Simulation summary

Formula & Space group & System & Method & Result & measured \\
\hline
CdAlSbSe & R3m & -3.6% biaxial strain in the (0001) plane & r²SCAN & theoretical smallest direct gap 0.710 eV & - \\
orthorhombic InGa2Al3P6 & Pmm2 & - & r²SCAN & theoretical smallest direct gap 1.606 eV & - \\
monoclinic Sn3O4 & P2_1/c & - & M06-HF & theoretical smallest direct gap 8.667 eV & - \\
orthorhombic Ba4SeTe3 & Pmmm & (001)-plane biaxial strain: -2.4%, cell clamped out of plane & HSE06 & theoretical smallest direct gap 2.229 eV & - \\
beta-SbO2 & C2/c & - & r²SCAN & theoretical smallest direct gap 2.896 eV & SbO2 (Pna21): band gap 3.26 eV (powder, UV-vis absorption at room temperature) \\
tetragonal NaLiRaSnSe4 & I-4 & +2.4% uniaxial strain parallel to [001] & r²SCAN & theoretical smallest direct gap 2.406 eV & - \\
tetragonal Na2AsF5 & I4mm & - & QSGW & theoretical smallest direct gap 10.02 eV & - \\
rhombohedral Al2NP & R3m & at 7.5 gigapascals & HSE06 & theoretical smallest direct gap 0.334 eV & - \\
rhombohedral ScGaAl2N4 & R3m & (0001)-plane biaxial strain: +2.25%, cell clamped out of plane & r²SCAN & theoretical smallest direct gap 2.913 eV & - \\
orthorhombic CdBe3S3Se & Pmm2 & -3% uniaxial strain parallel to [100] & DD-RSH-CAM & theoretical smallest direct gap 4.151 eV & - \\
trigonal CdZrSeO6 & P312 & - & GW (G₀W₀@r2SCAN) & theoretical smallest direct gap 3.623 eV & - \\
rhombohedral BaSrHf2O6 & R3 & at 5 gigapascals & DD-r2SCANH & theoretical smallest direct gap 7.443 eV & - \\
rhombohedral NaLi2BiBr6 & R-3 & +2.25% biaxial strain parallel to (0001) & r2SCAN+SOC & theoretical smallest direct gap 2.853 eV & - \\
orthorhombic Ga2Al2N3P & Cmm2 & +1.5% biaxial strain parallel to (001) & TPSSh & theoretical smallest direct gap 0.791 eV & - \\
stannite Cu2ZnSnS4 & - & - & r2SCAN50 & theoretical smallest direct gap 4.240 eV & - \\
montroydite (HgO) & Pnma & - & LDA & theoretical smallest direct gap 1.467 eV & - \\
KRbTl2O2 & Cm & -0.8% biaxial strain in the (010) plane & TPSSh & theoretical smallest direct gap 2.406 eV & - \\
rhombohedral Al3B2As5 & R3m & (10-10)-plane biaxial strain: +2.4%, cell clamped out of plane & LDA & theoretical smallest direct gap 0.470 eV & - \\
rhombohedral MgCdZn3S5 & R3m & - & HSE06 & theoretical smallest direct gap 2.900 eV & - \\
PbAl4Sb4S & R3m & - & HSE06 & theoretical smallest direct gap 1.374 eV & - \\
trigonal YAlN2 & P3m1 & +1.5% uniaxial strain parallel to [1-100] & LDA & theoretical smallest direct gap 2.319 eV & - \\
rhombohedral YInTe2 & R-3m & - & HSE06 & theoretical smallest direct gap 1.377 eV & - \\
AuIrO2 & P63/mmc & - & LDA+U & theoretical smallest direct gap 1.236 eV & - \\
trigonal Al3As2Sb & P3m1 & - & r2SCAN+D3(BJ) & theoretical smallest direct gap 1.198 eV & - \\
InAl5Sb6 & P3m1 & on the lattice of InGa5Sb6 & LDA & theoretical smallest direct gap 0.568 eV & - \\
Li2SrS2 & P-3m1 & - & PBEsol & theoretical smallest direct gap 3.721 eV & - \\
hexagonal BeZn2STe2 & P6_3mc & -3% biaxial strain parallel to (11-20) & SCAN & theoretical smallest direct gap 0.746 eV & - \\
rhombohedral LiSbSe2 & R-3m & - & HSE06 & theoretical smallest direct gap 1.121 eV & - \\
trigonal NaLiBe2Sb2 & P-3m1 & under uniaxial strain of +3.6% in the [11-20] direction, other dimensions fixed & WC & theoretical smallest direct gap 1.102 eV & - \\
rhombohedral ThOHBr & R-3m & - & HSE06+D3(BJ) & theoretical smallest direct gap 5.061 eV; hole eff. mass (directional harmonic avg.) 0.709 m_e; G_VRH 35.59 GPa; VRH Young's modulus 87.97 GPa; elastic stiffness coefficient c11 189.1 GPa; elastic stiffness coefficient c12 44.94 GPa & - \\
In5Al2As4P3 & R3m & - & HSE06 & theoretical smallest direct gap 1.048 eV & - \\
hexagonal perovskite Ba5Ta4O15 & - & (0001)-plane biaxial strain: +3%, cell clamped out of plane & HSE06 & theoretical smallest direct gap 4.460 eV & - \\